ZrSi2-type hafnium digermanide, -3% biaxial strain in the (010) plane / r2SCAN / average volume per atom: 17.2 A^3/atom [experiment: unstrained HfGe2 (Cmcm): volume 18.03 Å³/atom (diffraction)]
WTi₃N₄ (#25) / LDA / magnetization M: 0.00 μB per atom
TiMg (#129) / PBEsol / DOS near E_F (about ±0.2 eV): 0.574 states/eV per atom / intraband plasma frequency ω_p (isotropic average): 3.600 eV / Drude plasma frequency for light polarized in the basal plane: 3.997 eV / Drude ħω_p (c-axis component): 2.631 eV / directionally averaged resistivity–mean free path product: 19.49 10⁻¹⁶ Ω m² / product of resistivity and electron mean free path in the ab plane: 15.26 10⁻¹⁶ Ω m²
VTiSi (#129), on the lattice of ZrTiSi / PBEsol / ρλ along the c-axis: 20.35 10⁻¹⁶ Ω m²
W (tungsten), +2.25% uniaxial strain along [110], other dimensions held / r2SCAN / DOS near E_F (about ±0.2 eV): 0.402 states/eV per atom / ⟨v_F⟩: 8.346 10⁵ m/s / intraband plasma frequency ω_p (isotropic average): 7.263 eV / directionally averaged resistivity–mean free path product: 9.329 10⁻¹⁶ Ω m² / energy relative to the unstrained structure: 11.78 meV/atom / uniaxial stress σ (positive in tension): 10.47 GPa [experiment: W (Im-3m): product of resistivity and mean free path 10.1 10⁻¹⁶ Ω m² (film, by Fuchs' model, Fuchs-Sondheimer fit of resistivity against thickness); unstrained W (Im-3m): plasma energy 7 eV (infrared surface-wave interferometry)]
ordered In₀.₂₅Al₀.₇₅N (#38) / LDA / average volume per atom: 11.4 A^3/atom
YInAl₂N₄ (#82), +4.5% biaxial strain in the (001) plane / TASK / theoretical minimum direct band gap: 2.864 eV
Sc₄Al₃N₇ (#160) / HSE06 / theoretical bandgap energy: 1.35 eV